compound	space group	system	observed	theory	remark	result
AlCu	P-6m2	-0.75% uniaxial strain along [0001]	unstrained AlCu (C2/m): volume 14.03 Å³/atom (diffraction)	EAM (force field)	-	atomic volume 12.8 Å^3/atom
CoPtSi2	P21	-	-	WC	doubtful: it includes the strain energy of another functional's geometry	formation energy -0.47 eV/atom
C2CuFe7	P4/mmm	-1.5% biaxial strain in the (001) plane, other dimensions held	-	DFT-LDA	-	magnetic moment per atom 1.28 μ_B/atom
Co3FeMnNi3	P4mm	-	-	AM05	-	density of electronic states g(E) within roughly 0.2 eV on either side of the Fermi level 1.239 states/eV per atom; spin polarization around the Fermi energy -0.66 %; largest single-site spin moment (m_max) 2.625 μB
V	Im-3m	-	volume 13.94 Å³/atom (diffraction)	MEAM (force field)	-	atomic volume 13.5 Å^3/atom
GaIn3N4	P-43m	+2.4% biaxial strain in the (110) plane	-	PET-OMat-S+D3(BJ) (machine-learned potential)	-	atomic volume 15.1 Å^3/atom
CaP2Zn2	P-3m1	+2% biaxial strain in the (0001) plane, other dimensions held	-	DFT (PBEsol)	without LO-TO splitting	highest-frequency Γ mode without LO–TO splitting 287 cm-1
Pt2Ru2GeSi3	Pm	-	-	PET-OMat-S (machine-learned potential)	without LO-TO splitting	highest-frequency Γ mode without LO–TO splitting 410 cm-1
Al3InSb4	Pm	at 0.5 GPa	-	DFT-LDA	-	orientationally averaged effective hole mass (harmonic average) 0.153 mₑ
AsCuLi2	Fm-3m	-	-	DFT-LDA	-	softest optical mode frequency at q = 0 (negative if unstable) 73.11 cm-1
CoCuFe2	I4/mmm	-	-	EAM (force field)	-	shear sound speed (polycrystalline) 2.208 km s⁻¹; Debye temperature derived from elastic moduli 326.0 K
fluorite-type NiSi2	-	-	volume 13.17 Å³/atom (diffraction)	rVV10	-	atomic volume 13.7 Å^3/atom
rhombohedral BaTiO3	R3m	-	BaTiO3 (P4mm): formation enthalpy -1659.8 kJ/mol (298 K)	r2SCAN meta-GGA	-	formation energy -3.40 eV/atom
Ba2TiZrO6	P4/mmm	-	-	DFT (PBE)	-	atomic volume 14.1 Å^3/atom
InNbS4	R-3m	-	-	PET-OMat-S (machine-learned potential)	-	compression modulus 78 GPa
Al5P4As	I-4m2	-	-	PET-OMAD-S (machine-learned potential)	-	compression modulus 80 GPa